Simulation summary

[PET-OMAD-S (machine-learned potential)] As1 Ga2 In4 P3 Sb2 (Cm, monoclinic): formation energy = -0.16 eV per atom
[DFT-PBEsol] O8 Si1 Sn2 Zr1 (Cmm2, orthorhombic): formation energy = -2.37 eV per atom
[SevenNet-l3i5 (machine-learned potential)] Pb1 Te1, sheet: formation energy = -0.35 eV per atom
[DFT-PBE] Ga3O4 (Fd-3m): formation energy = -1.58 eV per atom
[optB88-vdW] ZrHfC2 (Pmmn) (remark: doubtful: it includes the strain energy of another functional's geometry): formation energy = -1.09 eV per atom
[PET-MAD-S 1.6 (machine-learned potential)] ordered Zr5Al0.5Ga0.5Sb3 (P-31m, trigonal): formation energy = -0.84 eV per atom
[DFT-r2SCAN] S1 Se6 Tl8 W1 (P3m1, trigonal) (remark: doubtful: it includes the strain energy of another functional's geometry): formation energy = 0.03 eV per atom
[MACE-MPA-0 (machine-learned potential)] Al1 Co1 Ir1 Ti1 (Pmmm, orthorhombic): formation energy = -0.72 eV per atom
[PBE+D2] ordered Si3.5Ge1.5C2 (R3m, rhombohedral) (remark: doubtful: it includes the strain energy of another functional's geometry): formation energy = 0.18 eV per atom
[DFT-PBEsol] ordered CsHf0.5Ti0.5Br3 (P-3m1, trigonal): formation energy = -1.51 eV per atom
[PET-MAD-S 1.6+D3(BJ) (machine-learned potential)] Cl4 Pb1 Sr1 (P4/nmm, tetragonal): formation energy = -2.04 eV per atom
[DFT-r2SCAN] CoMoSi4 (Cmmm) (remark: doubtful): formation energy = -0.10 eV per atom
[rSCAN] ordered Ba0.5Sr0.5TaO3 (P4/mmm, tetragonal) (remark: doubtful: it includes the strain energy of another functional's geometry): formation energy = -3.16 eV per atom
[PW91] IrCu3 (Cmmm) (remark: doubtful: it includes the strain energy of another functional's geometry): formation energy = 0.08 eV per atom
[PET-MAD-S 1.6 (machine-learned potential)] Ge1 Pb1 Si14 (P-42m, tetragonal): formation energy = 0.09 eV per atom
[DFT-PBEsol] B2 RhAl (Pm-3m): formation energy = -1.09 eV per atom [observed: formation enthalpy = -212.7 kJ/mol (powder, direct synthesis calorimetry)]
[PET-OMAD-S (machine-learned potential)] TaMoN2 (P-3m1): formation energy = -0.86 eV per atom
[DFT-PBEsol] Fe2Ni5 (R-3m): formation energy = 0.02 eV per atom
[DFT-PBEsol] Al1 Ti1 (P-6m2, hexagonal): formation energy = -0.26 eV per atom [observed: Al1 Ti1 (P4/mmm): formation enthalpy = -74.5 kJ/mol, or -0.386 eV/atom]
[DFT (LDA)] ordered MnPS1.5Se1.5 (R3, rhombohedral) (remark: doubtful: it includes the strain energy of another functional's geometry): formation energy = -0.21 eV per atom
[DFT-PBE] Cr1 Se1 (F-43m, cubic): formation energy = -0.18 eV per atom
[DFT-r2SCAN] ordered Li3OCl0.5I0.5 (P4/mmm, tetragonal) (remark: doubtful: it includes the strain energy of another functional's geometry): formation energy = -1.86 eV per atom
[MACE-MPA-0 (machine-learned potential)] CdMgS2 (R3m): formation energy = -1.03 eV per atom
[DFT (LDA)] S1 Ta1 (P-6m2, hexagonal): formation energy = -0.98 eV per atom
[DFT-PBEsol] ordered Si0.5Ge0.25Sn0.25 (P3m1, trigonal): formation energy = 0.12 eV per atom
[PBE+D3] CaMgPCl (R3m) (remark: doubtful: it includes the strain energy of another functional's geometry): formation energy = -1.51 eV per atom
[LAK] Al6C5 (C2/m) (remark: doubtful: it includes the strain energy of another functional's geometry): formation energy = 0.25 eV per atom
[PET-MAD-S 1.6 (machine-learned potential)] Cu1 Ga1 Te2 (I4_1/amd, tetragonal): formation energy = -0.09 eV per atom [observed: Cu1 Ga1 Te2 (I-42d): formation enthalpy = -168.2 kJ/mol]
[DFT-PBEsol] Cu1 In1 O2 (P4mm, tetragonal) (remark: doubtful): formation energy = -0.82 eV per atom
[MACE-MPA-0 (machine-learned potential)] Al3 B1 N6 Y2 (P3m1, trigonal): formation energy = -0.97 eV per atom
[DFT-r2SCAN] Nb2 W3 (Fmmm, orthorhombic): formation energy = -0.05 eV per atom
[DFT-PBE] ordered Sn0.5Ge0.25Si0.25O2 (P1, triclinic) (remark: doubtful: it includes the strain energy of another functional's geometry): formation energy = -1.78 eV per atom